Calculated properties

As measured, BaIn2O4 (P21/c) has a volume of 14.68 Å³/atom (diffraction). At the PBEsol level, BaIn2O4 in Fd-3m shows a volume of 15.9 Å³ per atom.
At the rev-vdW-DF2 level, BiSbF₆ in No. 31 shows a density of 6.36 g/cm³ and an energy above competing phases of 20 meV/atom.
According to r2SCAN, Tb₂MgPd in No. 225 has a volume of 23.9 Å³ per atom.
Experiment gives FeRh (Pm-3m) an ordered moment of 3 μB (CsCl structure, for Fe, neutron scattering) and a saturation moment per atom of 1.85 μB (CsCl-type, polycrystal, 52.0 at.% Rh; high-temperature ferromagnetic phase, extrapolated to 0 K, magnetization). At the PBEsol level, CsCl-type FeRh shows a largest atomic moment of 3.06 μB, a magnetisation of 0.00 T, a size of the spin polarisation at Fermi level of 0.0 % and a lead of parallel spins over the best other order of -93 meV per magnetic atom.
According to r2SCAN, NaLiPd₂ in No. 44 has a volume of 15.5 Å³ per atom.
At the r2SCAN with independent particles and HSE06's gap, where absorption reaches 1 per μm level, scheelite-type CaZnF₄ shows a photon energy at which absorption reaches 1 per μm of 7.83 eV.
According to HSE06, YHPo in P-6m2 has a theoretical band gap of 2.00 eV.
According to r2SCAN, LiZnN in No. 216 (remark: without LO-TO splitting) has a top optical phonon of 479 cm⁻¹.
At the HSE06 level, LiCuSnSe₃ in No. 8 shows a net moment of 0.00 μB per atom.
According to HSE06, Zn₃GeP₂S₂ in No. 26 has a theoretical band gap of 1.49 eV.
At the r2SCAN level, D019 Ti3Ga in P63/mmc shows a net moment of 0.00 μB per atom.
At the r2SCAN+rVV10 level, orthorhombic CaCl₂ in No. 58 (temperature: 300) shows a lattice thermal conductivity in its best direction at 300 K by the Boltzmann equation in r2SCAN of 2.79 W/(m K), a lattice thermal conductivity in its worst direction at 300 K by the Boltzmann equation in r2SCAN of 2.23 W/(m K), a ratio of the best direction's lattice thermal conductivity to the worst's at 300 K by the Boltzmann equation in r2SCAN of 1.25, a mean lattice thermal conductivity with one isotope of each element at 300 K by the Boltzmann equation in r2SCAN of 2.58 W/(m K), a mean width of the phonons, as a share of their frequency, in r2SCAN with dispersion forces at 300 K of 3.2 % and a share of the lattice thermal conductivity that is tunnelling between modes in r2SCAN with dispersion forces at 300 K of 9 %.
According to r2SCAN+rVV10, PdPt2In2Sn in Cmmm has a volume of 20.3 Å³ per atom.
According to r2SCAN+D4, averaged at 300 K, CuHgSeCl in Pmc21 has a mean hole mass of 1.20 mₑ.
According to r2SCAN, from the Fermi surface, CaYSe₄ in No. 99 has a mean plasma frequency of 4.82 eV.
According to r2SCAN+rVV10 with independent particles and r2SCAN+rVV10's gap, LiVO₃ in No. 161 (gap: own, wavelength: 589, thickness: 500) has a spread of the onset of absorption between polarisations of 0.00 eV, an absorption coefficient at 589 nm of 0.00 per μm, a limiting solar efficiency of a film 500 nm thick of 4.2 %, an electronic permittivity by independent particles of 6.65 and a Abbe number of 6.5.